Calculated properties

When InSb (F-43m) is measured, the Knoop hardness is 2.2 GPa, the longitudinal speed of sound is 3.4 km/s, the transverse speed of sound is 1.91 km/s (293 K) and the Debye temperature is 202 K.
Task: estimate the PBEsol result for zinc-blende InSb [F4̄3m, cubic].
Answer: empirically predicted hardness HV 3.164 GPa, speed of sound (longitudinal, polycrystalline) 3.537 km/s, shear sound speed (polycrystalline) 1.915 km/s and θD from the mean sound velocity 195.7 K

Q: What does RPBE give for InGaAlAs₃ [P3m1, trigonal]?
A: The V/N is 26.3 Å^3/atom.

Q: What does AM05 give for PbHgSeTe [R3m, rhombohedral] (remark: doubtful)?
A: The mean density of states in a window of roughly ±0.2 eV centred on EF is 0.172 states/eV per atom.

Task: estimate the LDA result for PdCoSi₄ [P4/mmm, tetragonal] (+2.25% biaxial strain in (001), no Poisson relaxation).
Answer: mean density of states in a window of roughly ±0.2 eV centred on EF 0.238 states/eV per atom

Q: What does GW (G0W0 from PBE) give for Ga₂AlSbAs₂ [I4̄m2, tetragonal]?
A: The theoretical smallest direct gap is 0.850 eV.

Experiment gives FeB (Pnma) a = 5.501, b = 2.948, c = 4.06 Å (powder X-ray diffraction, on the paper's own axes). Experiment gives unstrained FeB (Pnma) a density of 6.75 g/cm³.
Q: What does PBEsol give for FeB [Pnma, orthorhombic] ([100] axis strained uniaxially by -1.5%)?
A: The unit cell dimension a is 5.236 Å, the b lattice parameter is 2.967 Å, the lattice parameter c is 3.965 Å, the theoretical density is 7.188 g/cm3, the mean nearest-neighbor separation is 1.957 Å and the minimum first-shell distance around Fe is 2.109 Å.

Task: estimate the PBE result for ZrMnAl [Amm2, orthorhombic].
Answer: total magnetic moment per atom 0.29 μ_B/atom

Q: What does HSE06@PBE give for Ba3SrZr2O8 [Amm2] (-1.5% uniaxial strain along [001])?
A: The theoretical Eg is 4.97 eV.

Task: estimate the PBEsol result for Ga₃PSb₂ [Imm2, orthorhombic] ((010)-plane biaxial strain: -2.4%).
Answer: theoretical smallest direct gap 0.179 eV

Q: What does PBE+D3(BJ) give for Sb₂Te₃ [Pnma, orthorhombic] ((100)-plane biaxial strain: +2%)?
A: The E_strained − E_unstrained is 4.913 meV/atom and the average in-plane stress (tensile positive) is 1.222 GPa.

Q: What does mBJ give for GaAl₂B₂As₅ [Imm2, orthorhombic] ([100] axis strained uniaxially by -1%)?
A: The electron effective mass m* is 0.38 m_e.

Task: estimate the PBE result for LaYAl₂O₆ [I4̄2m, tetragonal] ([100] axis strained uniaxially by -3.6%).
Answer: hole effective mass mh* harmonically averaged over directions 0.962 m_e